DFT results

Within LDA, rhombohedral ZnSe₂C₂O₆F₆ (space group R3̄, #148) is found to have a hole effective mass (harmonic mean over directions) of 2.603 m_0.
rhombohedral CdGa₄Sb₄Te (space group R3m, #160) was studied in r²SCAN (remark: without LO-TO splitting), where its top zone-centre optical mode equals 221 cm⁻¹.
Within HSE06, orthorhombic BaBiS₃ (space group Imma, #74) is found to have a calculated energy band gap of 0.00 eV.
CdSc2ZrO (space group P4/mmm) was studied in HSE06, where its calculated energy band gap equals 0.00 eV.
Within rVV10, rhombohedral ordered InSe₀.₇₅S₀.₂₅ (space group R3m, #160) (-1% axial strain in the [112̄0] direction) is found to have a lowest optical-branch frequency at the BZ center (negative for an imaginary mode) of 19.07 cm⁻¹.
Within vdW-DF, Ta4WC2N3 (space group P3m1) is found to have a density of states N(E) averaged over approximately EF ± 0.2 eV of 0.288 states/eV per atom.
As measured, OsO2 (P42/mnm) has a volume of 10.75 Å³/atom (diffraction). pyrite-type OsO₂ was studied in SCAN, where its cell volume per atom equals 9.7 Å³ per atom.
Experiment gives LiMgPtSn (F-43m) a volume of 16.36 Å³/atom (diffraction). cubic LiMgPtSn (space group F4̄3m, #216) was studied in HSE06, where its cell volume per atom equals 16.6 Å³ per atom.
Within LDA, monoclinic Ba₂ZnCdSn₂ (space group C2/m, #12) (remark: doubtful: it includes the strain energy of another functional's geometry) is found to have a BaZnSn–BaCdSn mixing energy (P63/mmc endmembers as reference) of 3.961 meV/atom.
Within r²SCAN, half-Heusler ScAuSn (ε = -3% along [001], all other strain components zero) (remark: doubtful: the gap is so narrow that the bands may be crossed or inverted) is found to have a calculated minimum direct band gap of 1.469 eV.
tetragonal TaPd₆In (space group P4/mmm, #123) was studied in SCAN, where its density of states N(E) averaged over approximately EF ± 0.2 eV equals 0.129 states/eV per atom.
Within MACE-MPA-0 (machine-learned potential), monoclinic Cd₃In₃P₃Se₂S (space group Cm, #8) is found to have a highest Γ-point phonon frequency of the simulation cell of 311.9 cm⁻¹ and a CdInPS–CdInPSe mixing energy (R3m endmembers as reference) of -1.918 meV/atom.
Sr2PdGa3 (space group Pmm2) was studied in PET-OMAD-S (machine-learned potential), where its cell volume per atom equals 24.5 Å³ per atom.
tetragonal Tl₃BiS₄ (space group I4/mmm, #139) was studied in LDA, where its cell volume per atom equals 24.0 Å³ per atom.
Within rSCAN, Ag2Ga2STe3 (space group C2) is found to have a calculated energy band gap of 0.84 eV.
tetragonal YCrSi (space group P4/nmm, #129) was studied in SevenNet-l3i5 (machine-learned potential) (remark: not the ground state), where its ΔHf equals -0.43 eV per atom.
Ga6PSb5 (space group P3m1) was studied in PET-MAD-S 1.6 (machine-learned potential) (remark: without LO-TO splitting), where its top zone-centre optical mode equals 341 cm⁻¹.
trigonal InAl₂PAs₂ (space group P3m1, #156) (+1% axial strain in the [0001] direction) was studied in HSE06, where its calculated minimum direct band gap equals 1.686 eV.
monoclinic LuClI₂ (space group P2₁/m, #11) was studied in HSE06+D3(BJ), where its modulus of rigidity (Hill average) equals 9.40 GPa, its E_Hill equals 24.26 GPa, its highest Γ-point phonon frequency of the simulation cell equals 238.0 cm⁻¹ and its Poisson's ratio from the Hill-averaged bulk and shear moduli equals 0.291.
Within HSE06+D3(BJ), WVSe3Te (space group P3m1) is found to have a net magnetization of 0.18 μ_B/atom.
Within PBEsol, cubic Ca₃NF₃ (space group Pm3̄m, #221) is found to have a compression modulus of 81 GPa.
tetragonal MgAg₂SiS₄ (space group I4̄, #82) was studied in PBEsol, where its lowest optical-branch frequency at the BZ center (negative for an imaginary mode) equals 30.84 cm⁻¹, its average electronic part of the relative permittivity equals 6.136, its orientation-averaged phonon thermal conductivity at 300 K equals 0.848 W m⁻¹ K⁻¹, its κL perpendicular to c at 300 K equals 0.875 W m⁻¹ K⁻¹, its c-axis phonon thermal conductivity κph at T = 300 K equals 0.794 W m⁻¹ K⁻¹ and its Tr(κL)/3 at 300 K with zero isotopic mass variance equals 0.850 W m⁻¹ K⁻¹.
Al5N2P3 (space group R3m) was studied in PBEsol (remark: without LO-TO splitting), where its top zone-centre optical mode equals 697 cm⁻¹.
Within optPBE-vdW, Hg3ZnSe2Te2 (space group R3m) (remark: without LO-TO splitting) is found to have a top zone-centre optical mode of 169 cm⁻¹.